{"formula": "Ti3Nb3C4 (titanium niobium carbide)", "sg": "P3m1", "xc": "DFT (PBE)", "remark": "doubtful: it includes the strain energy of another functional's geometry", "formation energy [eV per atom]": -0.6}
{"formula": "ZrN", "sg": "P63/mmc", "xc": "LAK", "remark": "doubtful: it includes the strain energy of another functional's geometry", "formation energy [eV per atom]": -1.5, "measured": "ZrN (Fm-3m): formation enthalpy = -372 kJ/mol (298 K)"}